Simulation summary

PBEsol gives RbVN2 [Fd-3m] an enthalpy of formation of -0.9 eV/atom.
HSE06+D3 gives dry ice (carbon dioxide) (external pressure of 2 GPa) a min. optical phonon freq. at Γ (imag. as negative) of 88.38 cm-1.
r2SCAN+D3(BJ) predicts that C₂₈H₂₀F₄N₆ [#11] (remark: doubtful: the cell isn't fully relaxed; without LO-TO splitting) has an ω_max(Γ) of 3518 cm-1.
r2SCAN+D3(BJ) predicts that C₁₈H₂₂P₂O₄ [#2] has a calculated VBM–CBM gap of 3.4 eV.
PBEsol predicts that the Cr-Mn-Co compound CrMn₂Co [#225] ((110) biaxial strain, ε = +2.4%) (remark: doubtful) has an orbital contribution to the magnetic moment of the most magnetic element of 0.013 μ_B, an E_strain of 14.13 meV per atom and an average in-plane stress (tensile positive) of 8.185 GPa.
PBEsol gives MnIn₂SnO₆ (manganese indium tin oxide) [#146] ((101̄0) biaxial strain, ε = +3%) a net magnetic moment μ of 0.5 μB/atom.
HSE06 predicts that TaMnPd6 [P-6m2] has an electronic DOS in a window of about ±0.2 eV centered on the Fermi energy of 0.237 states/eV per atom, a spin polarization near EF of -3.20 % and a largest on-site spin moment of 4.492 μ_B.
HLE17 predicts that rhombohedral Bi2Te3 [R-3m] (+2.4% uniaxial strain along [0001], other dimensions held) has a calculated VBM–CBM gap of 1.0 eV. In the lab, unstrained Bi2Te3 (tellurobismuthite, R-3m) shows a band gap of 0.15 eV.
PBEsol predicts that InScN2 [P3m1] has an electron effective mass of 0.14 m₀.
r²SCAN gives the Fe-Pt-Ni compound Fe₅PtNi₂ [#139] an electronic DOS in a window of about ±0.2 eV centered on the Fermi energy of 0.604 states/eV per atom, a spin polarization near EF of -56.07 % and a largest on-site spin moment of 3.170 μ_B.
SevenNet-0 (machine-learned potential) gives NaH6PO6 [P212121] (at 7.5 GPa) a mean atomic volume of 8 Å3/atom. When NaH6PO6 (P212121) at ambient pressure is measured, the volume is 9.77 Å³/atom (diffraction).
RPA@PBEsol gives TiFe₅B₂ (titanium iron boride) [#71] (remark: doubtful: it includes the strain energy of another functional's geometry) an enthalpy of formation of -0.2 eV/atom.